Computed values

## Hf2Co6B (Fm-3m)
DFT-PBEsol results
longitudinal speed of sound in a polycrystal: 5.523 km/s
transverse speed of sound in a polycrystal: 2.970 km/s
elastic Debye temperature: 439.0 K

## RbAg2TlSe2 (C2/m)
PET-MAD-S 1.6 (machine-learned potential) results
bulk modulus: 33 GPa

## cubic double perovskite Ba₂LuBiO₆
MACE-MPA-0 (machine-learned potential) results
volume: 16.0 Å³ per atom

## HfFeGe (P6₃/mmc)
rSCAN results
computed band gap: 0.00 eV

## IrCoGa₂ (P4/mmm)
rSCAN results
computed band gap: 0.00 eV

## rhombohedral bismuth (R3̄m), under biaxial strain of -1% in the (101̄0) plane
DFT-PBEsol results
volume: 33.9 Å³ per atom
expt.: unstrained Bi (R-3m): volume = 35.38 Å³/atom (diffraction)

## MgFeIrSn (F4̄3m)
MACE-MPA-0 (machine-learned potential) results
remark: without LO-TO splitting
top optical phonon: 269 cm⁻¹

## In4N3P (Cm)
DFT (r2SCAN) results
energy of formation: -0.07 eV per atom

## Ti2Cr (I4/mmm), +1.5% biaxial strain in the (001) plane
TASK results
density of states within about 0.2 eV of the Fermi level: 1.462 states/eV per atom
mean Fermi velocity: 2.712 10⁵ m/s

## Sr₃Bi₂Se₄Te₂ (R3̄m)
rVV10 results
energy of formation: -1.27 eV per atom

## Cu₄AgAl₅ (P4/mmm), uniaxially strained by +2.4% along [110]
MVS results
density of states within about 0.2 eV of the Fermi level: 0.275 states/eV per atom

## HfZr₂N (Immm), under biaxial strain of -0.75% in the (001) plane
DFT (r2SCAN) results
density of states within about 0.2 eV of the Fermi level: 0.483 states/eV per atom
mean Fermi velocity: 4.050 10⁵ m/s
energy relative to the unstrained cell: 2.348 meV/atom
mean in-plane stress, positive in tension: -2.684 GPa